| compound | space group | system | measured | method | remark | polycrystalline transverse sound velocity [km s⁻¹] | Debye temperature Θ_D from the average sound velocity [K] |
|---|---|---|---|---|---|---|---|
| Mg3ZnO4 | Pm-3m | - | - | DFT-PBEsol | - | 5.008 | 781.0 |
| Cd2SeTe | P-4m2 | - | - | DFT-PBEsol | - | 1.590 | 169.3 |
| AgBr | F-43m | - | AgBr (Fm-3m): Debye temperature = 145 K (single crystal) | DFT (r2SCAN) | doubtful | 0.684 | 74.44 |
| Fe3CoB4 | C222 | - | - | PET-OMat-S (machine-learned potential) | - | 4.353 | 723.6 |
| Ga2AlP3 | I-4m2 | - | - | DFT-PBEsol | - | 3.766 | 457.0 |
| CsRbSCl6 | P4/nmm | - | - | PET-MAD-S 1.6 (machine-learned potential) | - | 1.728 | 185.7 |
| YScSi2O7 | C2/c | C2 chemical order, 33% hetero-pairs | - | SevenNet-0 (machine-learned potential) | - | 4.011 | 574.1 |
| lead zirconate titanate 50/50 | R3m | - | - | DFT-PBEsol | - | 2.039 | 289.3 |
| TaNbN2 | Imm2 | - | - | DFT-PBE | - | 4.606 | 682.2 |
| AgBeN | P21/c | - | - | DFT-PBEsol | - | 2.512 | 372.9 |
| HfZrN2 | C2/m | C2/m ordering | - | SevenNet-l3i5 (machine-learned potential) | - | 3.440 | 499.8 |
| metallic silver | - | - | transverse speed of sound = 1.61 km/s (isotropic), Debye temperature = 225 K (compiled low-temperature limit) | DFT-PBEsol | - | 1.830 | 240.4 |
| CuAu-type InGaAs2 | - | - | - | PET-MAD-S 1.6+D3(BJ) (machine-learned potential) | - | 2.413 | 273.0 |
| CuPt-ordered GaAlAs2 | - | - | - | DFT-PBEsol | - | 3.027 | 353.3 |
| B6N5As | Cm | - | - | DFT (r2SCAN) | - | 8.062 | 1373 |
| HgO | F-43m | - | - | DFT-PBE | doubtful | 0.738 | 94.56 |